Ba3SrNb2O9 (P6_3/mmc) by DFT (PBEsol) -> volume 16.3 Å³/atom; vs measured: volume 16.33 Å³/atom (diffraction)
ZnS2C2Te6F6 (R-3) by rev-vdW-DF2 -> energy of formation -0.64 eV/atom
CaCoIn (Pnma) by r2SCAN meta-GGA -> lattice constant a 7.213 Å, lattice constant b 4.307 Å, lattice constant c 7.978 Å, density 5.731 g/cm³, mean distance to the nearest neighbour 2.776 Å, shortest distance from Ca to its first shell of neighbours 3.014 Å
In2Al2Se3Te (Pm) by rev-vdW-DF2 -> lattice constant a 6.871 Å, lattice constant b 3.944 Å, lattice constant c 8.801 Å, density 4.673 g/cm³, mean distance to the nearest neighbour 2.532 Å, β of the conventional cell 105.0 °
SnReS4 (C2/m) by DFT (PBEsol) -> net moment 0.19 μB/atom
MgVF6 (C2/m), +2% biaxial strain in the (100) plane, other dimensions held by HSE06 hybrid DFT (remark: doubtful) -> net moment 0.12 μB/atom
Ta5Sb (P2/m) by HSE06 hybrid DFT -> density of states within about 0.2 eV of the Fermi level 0.518 states/eV per atom
Ca4As2ClI (R3m), ordered, space group R3m, 10% unlike pairs by DFT (PBEsol) -> calculated band gap 0.00 eV
stishovite (SiO2) (P42/mnm) by DFT (PBEsol) -> volume 7.9 Å³/atom; vs measured: volume 7.77 Å³/atom (diffraction)
Pt5Ag (P-62m) by SevenNet-l3i5 (machine-learned potential) -> bulk modulus 144 GPa
carbon diselenide (CSe2) (Pbcn) by HSE06+D3 -> density 2.773 g/cm³, mean distance to the nearest neighbour 1.687 Å, lattice constant a 6.347 Å, lattice constant b 8.228 Å, lattice constant c 7.796 Å, mean distance from the Se site to its first shell of neighbours 1.687 Å
CsAlTe2 (Ama2) by PET-OMAD-S (machine-learned potential) (remark: without LO-TO splitting) -> top optical phonon 358 cm-1